Computed values

We ran DFT (PBEsol) on KNaTa2O6 (Amm2) (+3% biaxial strain in the (100) plane) (remark: without LO-TO splitting) and found that its top zone-centre optical mode is 887 cm^-1.
When ScSeS (P-1, triclinic) is calculated with DFT-LDA (remark: without LO-TO splitting), the top zone-centre optical mode is 327 cm^-1.
We ran PET-OMat-S (machine-learned potential) on the Zr-Ti-V compound ZrTi2V6 (C2/m, monoclinic) (remark: without LO-TO splitting) and found that its top zone-centre optical mode is 231 cm^-1.
We ran SevenNet-l3i5 (machine-learned potential) on the Mn-Ni-In compound MnNi6In (P4/mmm, tetragonal) (remark: without LO-TO splitting) and found that its top zone-centre optical mode is 272 cm^-1.
We ran DFT (PBEsol) on Ca2AuO2I (R-3m) (remark: without LO-TO splitting) and found that its top zone-centre optical mode is 595 cm^-1.
When CuSbSn (R-3m, rhombohedral) is calculated with PET-OMat-S (machine-learned potential) (remark: doubtful: it relaxed to a cell whose proportions differ from the given one's by over 8%; without LO-TO splitting), the top zone-centre optical mode is 129 cm^-1.
When CoPtGeSi (Pmc21) is calculated with PET-OMat-S (machine-learned potential) (remark: without LO-TO splitting), the top zone-centre optical mode is 362 cm^-1.
When the La-Fe-Ir-Sn compound La2FeIr4Sn3 (P-4m2, tetragonal) is calculated with DFT (PBEsol) (remark: without LO-TO splitting), the top zone-centre optical mode is 230 cm^-1.
When carbon ditelluride (Pbcn, orthorhombic) is calculated with DFT-LDA (remark: without LO-TO splitting), the top zone-centre optical mode is 1098 cm^-1.
When the hafnium gold fluoride HfAuF6 (Fm-3m, cubic) is calculated with PET-MAD-S 1.6 (machine-learned potential) (remark: without LO-TO splitting), the top zone-centre optical mode is 647 cm^-1.
We ran SevenNet-0 (machine-learned potential) on the sodium gold telluride Na3AuTe2 (I4132, cubic) (remark: without LO-TO splitting) and found that its top zone-centre optical mode is 180 cm^-1.
Experimentally, unstrained SrAlGeH (P3m1) has a highest zone-centre phonon of 1250 cm⁻¹ (powder, infrared and inelastic neutron scattering). We ran SevenNet-0 (machine-learned potential) on SrAlGeH (P3m1, trigonal) (+2% (10-10) biaxial strain) (remark: without LO-TO splitting) and found that its top zone-centre optical mode is 987 cm^-1.